In4IrRh3 (P4/mmm, No. 123)
functional: r²SCAN
shear modulus G: 70.0 GPa
E-modulus: 186 GPa
Poisson ratio (ν): 0.33
D_calc: 12.1 g/cm^3
bulk modulus under hydrostatic loading: 179 GPa
universal anisotropy index (5G_V/G_R + K_V/K_R − 6): 0.81

CdH6IrRb (P312, No. 149)
functional: r²SCAN
shear modulus G: 9.7 GPa
E-modulus: 26.5 GPa
Poisson ratio (ν): 0.37
D_calc: 5.17 g/cm^3
bulk modulus under hydrostatic loading: 30.8 GPa
universal anisotropy index (5G_V/G_R + K_V/K_R − 6): 7.9

Cu3Nb2O12Ti2 (C2/m, No. 12)
functional: r²SCAN
shear modulus G: 111 GPa
E-modulus: 286 GPa
Poisson ratio (ν): 0.29
D_calc: 5.36 g/cm^3
bulk modulus under hydrostatic loading: 229 GPa
universal anisotropy index (5G_V/G_R + K_V/K_R − 6): 0.41

Mn2RhPd (Cmmm)
functional: r²SCAN
shear modulus G: 71.0 GPa
E-modulus: 185 GPa
Poisson ratio (ν): 0.30
D_calc: 9.27 g/cm^3
bulk modulus under hydrostatic loading: 153 GPa
universal anisotropy index (5G_V/G_R + K_V/K_R − 6): 1.8

Ga2LaPt2Sr (P-3m1, No. 164)
functional: r²SCAN
shear modulus G: 22.1 GPa
E-modulus: 60.4 GPa
Poisson ratio (ν): 0.37
D_calc: 8.90 g/cm^3
bulk modulus under hydrostatic loading: 69.0 GPa
universal anisotropy index (5G_V/G_R + K_V/K_R − 6): 0.43

ε-TiH2 (I4/mmm)
functional: r²SCAN
shear modulus G: 23.9 GPa
E-modulus: 67.9 GPa
Poisson ratio (ν): 0.42
D_calc: 3.89 g/cm^3
bulk modulus under hydrostatic loading: 148 GPa
universal anisotropy index (5G_V/G_R + K_V/K_R − 6): 3.9
experiment: density = 3.9 g/cm³ (tetragonal), bulk modulus = 146 GPa (powder, synchrotron X-ray diffraction in a diamond anvil cell to 34 GPa)

Hf6N (P-31m, No. 162)
functional: r²SCAN
shear modulus G: 78.6 GPa
E-modulus: 197 GPa
Poisson ratio (ν): 0.25
D_calc: 13.1 g/cm^3
bulk modulus under hydrostatic loading: 133 GPa
universal anisotropy index (5G_V/G_R + K_V/K_R − 6): 0.03

Ge2Sc (I41/amd, No. 141)
functional: r²SCAN
shear modulus G: 60.4 GPa
E-modulus: 147 GPa
Poisson ratio (ν): 0.22
D_calc: 5.72 g/cm^3
bulk modulus under hydrostatic loading: 83.6 GPa
universal anisotropy index (5G_V/G_R + K_V/K_R − 6): 0.47

HfMn2Ti6 (C2/m, No. 12)
functional: r²SCAN
shear modulus G: 62.0 GPa
E-modulus: 161 GPa
Poisson ratio (ν): 0.30
D_calc: 6.64 g/cm^3
bulk modulus under hydrostatic loading: 134 GPa
universal anisotropy index (5G_V/G_R + K_V/K_R − 6): 0.44

YZnAsO (P4/nmm)
functional: r²SCAN
shear modulus G: 38.9 GPa
E-modulus: 101 GPa
Poisson ratio (ν): 0.30
D_calc: 5.91 g/cm^3
bulk modulus under hydrostatic loading: 81.2 GPa
universal anisotropy index (5G_V/G_R + K_V/K_R − 6): 1.5

Ge4Se5Sn (C2/m, No. 12)
functional: r²SCAN
shear modulus G: 42.1 GPa
E-modulus: 101 GPa
Poisson ratio (ν): 0.20
D_calc: 5.74 g/cm^3
bulk modulus under hydrostatic loading: 56.2 GPa
universal anisotropy index (5G_V/G_R + K_V/K_R − 6): 1.2

TaVMo2B4 (Amm2)
functional: r²SCAN
shear modulus G: 215 GPa
E-modulus: 524 GPa
Poisson ratio (ν): 0.22
D_calc: 9.48 g/cm^3
bulk modulus under hydrostatic loading: 308 GPa
universal anisotropy index (5G_V/G_R + K_V/K_R − 6): 0.08